Simulation summary

According to DFT (r2SCAN), a (100)-oriented surface of cubic ScCo₄In in F-43m has a surface energy of 1.95 J/m².
According to r²SCANh, monoclinic ordered Zr₀.₂₅Ti₀.₇₅O₂ in P2 has a total magnetic moment per atom of 0.00 μB per atom.
At the r²SCAN+rVV10 level, monoclinic ordered Hg₀.₅Cd₁.₅AsBr in P2/m shows an averaged effective mass of the heavier carrier type (electron or hole) of 0.43 m₀.
At the hybrid DFT (HSE06) level, rhombohedral Hg₃UO₆ in R-3 shows a computed smallest valence-to-conduction band separation at the same k-point of 3.50 eV and a computed E_g (with SOC) of 3.17 eV.
According to phonons at Γ and the response to a field (r²SCAN), tetragonal AgThNTe in P4/nmm (temperature: 600, bands: hse06, carriers: holes, doping: 19) has a total (electronic + ionic) dielectric constant passed to AMSET of 25.0 and an effective polar-optical-phonon (POP) energy of 33 meV.
According to r²SCAN, from the optical spectrum, MgAuAl in P4/nmm has an ω_p,intra of 6.54 eV.
At the r²SCAN+rVV10 level, a (0001)-oriented surface of hexagonal In₂BiAs₂ in P-6m2 shows a surface energy of 0.51 J/m².
At the a learned potential, quasi-harmonic to first order, on a structure that the potential relaxed and DFT didn't level, alpha-B2O3 in P3121 shows a MLIP-predicted CLTE at room temperature, averaged over the three axes of 12.7 10⁻⁶/K, an average Grüneisen parameter at room temperature from a machine-learning potential of 0.78, a (∂P/∂T)_V at room temperature from a machine-learned interatomic potential of 1.78 MPa/K, a lattice thermal expansion coefficient (1/a)(da/dT) at room temperature with an ML potential of 3.5 10⁻⁶/K, a coefficient of thermal expansion in the b direction at room temperature calculated with a machine learning interatomic potential of 3.5 10⁻⁶/K and an axial thermal expansivity (1/c)(dc/dT) at room temperature from an ML potential of 31.1 10⁻⁶/K. Experiment gives B2O3 (amorphous) a linear thermal expansion coefficient of 15.4 10⁻⁶/K, a Grüneisen parameter of 0.35 (293 K), a linear thermal expansion coefficient of 14.9 10⁻⁶/K (293 to 423 K, glass with 0.01 mol% Na2O) and a linear thermal expansion coefficient of 14.93 10⁻⁶/K (293 to 323 K, glass with 0.01 mol% Na2O).
At the DFT (r2SCAN) level, orthorhombic Li₄NiN₂ in Pmm2 (remark: the magnetic order is undecided) shows a largest site-resolved magnetic moment of 0.42 μB, a saturation magnetization of 0.10 T, an absolute value of the spin polarization at E_F of 31 % and a min(E_non-FM) − E_FM of 3 meV per magnetic atom.
At the r²SCAN, from the optical spectrum level, orthorhombic LiSr₂Ge₆ in Amm2 shows an ω_p,intra of 5.47 eV.
At the DFT-PBEsol level, rhombohedral V₃C₂H in R-3m shows a bulk modulus B_0 of 265 GPa.
At the DFT (r2SCAN) level, rhombohedral RuOs₃Si₄ in R3 shows a volume per atom of 13.4 Å³ per atom.
At the r²SCAN+rVV10 level, cubic KAu in Fm-3m shows an electron effective mass in the lightest direction of 0.32 m₀, an electron effective mass in the heaviest direction of 0.32 m₀, a CB to CB+1 separation ΔE at the CBM k-point of 3.57 eV, a smallest splitting between the lowest and next conduction bands near the conduction band minimum of 3.27 eV, an absolute CBM offset between spin channels of 0.00 eV and a smallest principal effective mass of holes of 1.98 m₀.
At the r²SCAN+rVV10 level, monoclinic HgPt₂Se₂S₂ in P2/m shows a volume per atom of 22.6 Å³ per atom.
At the DFT (r2SCAN) level, Mg3Al13O2 in P-3m1 (spin-orbit: if heavy) shows a ρ_ph(300 K) along the best-conducting direction (r2SCAN, SOC-corrected where applicable) of 5.13 micro-ohm cm, a maximum-to-minimum directional resistivity ratio from r2SCAN with any spin-orbit coupling correction of 56.44, an electrical resistivity due to phonon scattering at 77 K in the Ziman approximation, using r2SCAN with any correction for spin-orbit interaction of 0.76 micro-ohm cm, a temperature coefficient of the phonon-limited resistivity at room temperature (r2SCAN, with any spin-orbit correction) of 0.397 % per K, an electron transport relaxation time τ_tr at room temperature (Drude model, r2SCAN, incl. any SOC correction) of 12.8 fs and a plasma frequency ω_p (r²SCAN, with any spin-orbit correction) of 7.08 eV.
At the r²SCAN+rVV10 level, cinnabar (HgS) in P3₂21 shows a formation enthalpy of -0.24 eV per atom. When it is measured, the formation enthalpy is -58.2 kJ/mol (α (cinnabar), 298 K).
According to r²SCAN+rVV10, orthorhombic Ag₃PS₄ in Pmn2₁ has a formation enthalpy of -0.25 eV per atom.
According to DFT (r2SCAN), a (31-1)-oriented surface of monoclinic V₃CrCoB₄ in Cm (no spin) has a surface energy of 3.42 J/m².
According to DFT (r2SCAN), orthorhombic CsAcSiO₄ in P2₁2₁2₁ has a density ρ of 6.61 g cm⁻³, a formation energy with respect to competing phases of 4 meV/atom and an E_coh of 6.01 eV per atom.
At the DFT (r2SCAN) level, the (102) surface of FeCoNi2 in P4/mmm shows a surface energy of 2.17 J/m².
At the Boltzmann equation in r²SCAN+rVV10 level, tetragonal Mg₃VS₄ in I4/mmm (temperature: 300, grain: 20) (remark: without scattering by spins) shows a lattice thermal conductivity (κ_xx + κ_yy + κ_zz)/3 at room temperature (r2SCAN, BTE) of 19.81 W/mK, a lattice thermal conductivity along the least conductive direction at room temperature (BTE, r2SCAN) of 17.24 W/mK, a max/min LTC anisotropy at room temperature (DFT-r2SCAN + BTE) of 1.22 and an orientationally averaged lattice contribution to the thermal conductivity for a crystallite size of 20 nm at room temperature (vdW-corrected r2SCAN) of 6.6 W/mK.
According to DFT (r2SCAN), a (130)-oriented surface of orthorhombic Y₃SiSe₂ in Immm has a surface energy of 0.71 J/m².
At the DFT (r2SCAN) level, β-GaS in P63/mmc shows a density ρ of 3.75 g cm⁻³, a formation energy with respect to competing phases of -94 meV/atom and an E_coh of 3.67 eV per atom. Measurements on GaS (P63/mmc) find a density of 3.86 g/cm³ (298 K).
According to DFT (r2SCAN), hexagonal YTa₇O₁₉ in P-6c2 has a density ρ of 8.29 g cm⁻³, a formation energy with respect to competing phases of -4 meV/atom and an E_coh of 7.41 eV per atom.
According to r²SCAN+rVV10, cubic SnTe has a plasmonic figure of merit −ε′/ε″ at 350 nm of 1.71, a 350 nm reflectivity of 76 % and a polarised reflectance contrast ΔR at 350 nm of 0 points.
At the DFT (r2SCAN) level, a (010)-oriented surface of orthorhombic ReMn₂B in Cmcm shows a work function Φ of 4.44 eV.
According to DFT (r2SCAN), Rh2O3(II)-type In₂O₃ has a volume per atom of 12.3 Å³ per atom. As measured, In2O3 (R-3c) has a volume of 12.61 Å³/atom (diffraction).
According to r²SCAN+U, BaCr2VO6 in C2/m has a total magnetic moment per atom of 0.00 μB per atom.
At the r²SCAN+rVV10 level, GeIr2S3 in P21 shows a bulk modulus B_0 of 186 GPa.
According to hybrid DFT (HSE06), Tl2HgS4 in P-42m has a computed smallest valence-to-conduction band separation at the same k-point of 1.18 eV.
At the r²SCAN, with independent particles level, Ni3P-type Ta₃Ge shows an imaginary part of the film's refractive index at 193 nm of 2.20, an optical constant n of the film at a wavelength of 193 nm of 2.16 and a film thickness required to reach an optical density of 3 at 193 nm of 48 nm.
At the r²SCAN+rVV10 level, trigonal Bi₃PdGe₂Sb₃O₁₈ in P312 shows a bulk modulus B_0 of 160 GPa.